compound & symmetry & system & functional & result & experiment \\
\hline
V3Co20B6 & Fm-3m & - & r2SCAN meta-GGA & G 117 GPa; Young's modulus of elasticity 301 GPa & - \\
tetragonal O2Pb & I-42d, #122 & - & r2SCAN meta-GGA & net magnetization 0.00 Bohr magnetons per atom & - \\
monoclinic B2MgO4 & C2/c, #15 & - & HSE06 hybrid DFT & calculated band gap E_g 8.75 eV & - \\
cubic BiLi3 & - & - & r2SCAN meta-GGA & formation enthalpy -0.62 eV per atom & formation enthalpy -224 kJ/mol (BiF3 type (D0_3), 298 K) \\
rhombohedral O3ScTi & R-3, #148 & - & spin-polarised G0W0@HSE06 & onset of empty d states above E_C in HSE06-based G0W0 0.00 eV & - \\
trigonal AlCeSi2 & P-3m1, #164 & (10-13)-oriented surface & r2SCAN meta-GGA & surface energy per unit area 0.93 J/m² & - \\
cubic Mg3NiO4 & Pm-3m, #221 & - & HSE06 hybrid DFT & calculated band gap E_g 5.09 eV & - \\
zincblende AsB & - & - & DFT (PBEsol) & cell volume per atom 13.6 Å^3/atom & volume 13.63 Å³/atom (diffraction) \\
LaMg2Ni & Cmcm & - & r2SCAN+rVV10 & formation enthalpy -0.19 eV per atom & - \\
tetragonal GaMg & I41/a, #88 & (1 3 0)-oriented surface & r2SCAN meta-GGA & surface energy per unit area 0.73 J/m² & - \\
rhombohedral PbRu4Sc5 & R-3m, #166 & (0001)-oriented surface & r2SCAN meta-GGA & vacuum work function 4.18 eV & - \\
C14 Al2Hf & P63/mmc, #194 & - & derived from VASP (r2SCAN) and from the RPA on formation and cohesion (on r2SCAN's orbitals) & abs(ΔE_f(RPA) − ΔE_f(DFT)) 0.086 eV per atom & - \\
NiAu7 & Fm-3m & - & the RPA on formation and cohesion (on r2SCAN's orbitals) & RPA atomization energy per atom 3.34 eV per atom; RPA formation energy 0.063 eV per atom & - \\
cubic F6Rb3Sc & Fm-3m, #225 & - & HSE06 hybrid DFT & calculated band gap E_g 8.30 eV & - \\
tetragonal HgK2SiTe4 & I-42m, #121 & - & derived from DFT (r2SCAN) & E_g (r2SCAN starting point of G0W0) 0.99 eV & - \\
triclinic O12V2Y5 & P-1, #2 & - & r2SCAN+U & bulk modulus B 159 GPa & - \\